Computed values

Compound & Space group & experimental value & Theory & Remark & Result \\
\hline
FeCoBe2 & I4/mmm, no. 139 & - & HSE06 & - & calculated band gap 0.00 eV \\
AlAsS4 & P-42c, no. 112 & - & r²SCAN & - & compression modulus 15 GPa \\
K15Ga7Al8O28(NH2)F3 & P1, no. 1 & - & derived from HSE06, and from the study of self-trapping (r2SCAN, with the carrier's self-interaction removed), with any spin-orbit correction & - & calculated band gap (including any spin-orbit correction) minus the self-trapped hole level depth 2.97 eV \\
VSiO(PO4)2 & P-1 & VSiO(PO4)2 (P4/ncc): volume 12.02 Å³/atom (diffraction) & r2SCAN+U & - & V/N 13.9 Å³/atom \\
Hf2CoBi & P4/nmm, no. 129 & - & r²SCAN & the magnetic order is undecided & maximum local magnetic moment 1.52 μ_B; saturation magnetisation μ_0M_s 0.13 T; abs(P(E_F)) 29 %; energy gain of the FM state over the most stable alternative spin configuration 0.0 meV per magnetic atom \\
MgHf2TaN4 & P4/mmm, no. 123 & - & r²SCAN & - & elastic shear modulus 190 GPa; modulus of elasticity in tension 464 GPa \\
K3ZnH5 & I4/mcm & - & r²SCAN & - & magnetic moment per atom 0.00 μB/atom \\
La2MgPd2 & P4/mbm & - & r2SCAN+rVV10 & - & theoretical density 6.93 g/cm^3; energy above the lowest-energy combination of other phases -3 meV atom⁻¹; cohesion energy 4.55 eV/atom; N(E_F) 0.64 per eV per atom \\
Y2Th4SnSe12 & P-1 & - & r2SCAN+rVV10 & - & calculated min. direct gap 0.63 eV \\
Li2GaAlTe4 & I-4, no. 82 & - & HSE06+D3 & - & V/N 27.9 Å³/atom \\
Co2Rh (311) & Cmcm, no. 63 & - & r²SCAN & - & surface energy σ 2.26 J m⁻² \\
Ag2SiS3 & Cc, no. 9 & - & r2SCAN+rVV10 & - & magnetic moment per atom 0.00 μB/atom \\
TaNi2Pt & Pmn21, no. 31 & - & r²SCAN & - & theoretical density 15.45 g/cm^3; energy above the lowest-energy combination of other phases -17 meV atom⁻¹; cohesion energy 6.27 eV/atom; N(E_F) 0.44 per eV per atom \\
Mo3Sb & Pm-3n & - & PBEsol & - & formation energy per atom 0.07 eV/atom \\
Ca4In2Te5 & P-3m1 & - & r²SCAN & - & compression modulus 28 GPa \\
La2Ir3Ga & R-3m, no. 166 & - & r²SCAN & - & elastic shear modulus 47 GPa; modulus of elasticity in tension 129 GPa \\
scheelite-type CaZnF4 & - & - & a hybrid's calculation of manganese's light (HSE06 ΔSCF on r2SCAN+U's structure, scaled to measurement) & - & Mn²⁺ emission energy 2.23 eV \\
Mg2ZrO4 & C2/m & - & an optimally tuned hybrid (PBE-based, with a spin-orbit correction) & - & calculated direct–fundamental bandgap difference (optimally tuned hybrid functional) 0.00 eV \\
TlMg7Be8S16 & P-4 & - & r2SCANh & - & calculated SOC-corrected band gap 1.31 eV; theoretical density 2.70 g/cm^3; energy above the lowest-energy combination of other phases 93 meV atom⁻¹ \\
MnTi2N3 & Cm & - & r²SCAN & - & theoretical density 5.29 g/cm^3; energy above the lowest-energy combination of other phases 56 meV atom⁻¹; cohesion energy 5.94 eV/atom; N(E_F) 0.39 per eV per atom \\
Hf3N4 & Pbam, no. 55 & - & r²SCAN & - & magnetic moment per atom 0.00 μB/atom \\
Y8C3OSe4 & R-3m, no. 166 & - & r²SCAN & - & V/N 19.7 Å³/atom \\
BaSrO2 & R-3m & - & r²SCAN & - & compression modulus 83 GPa \\
BaLaMgAsO6 & P42/mmc & - & r²SCAN & - & V/N 12.0 Å³/atom \\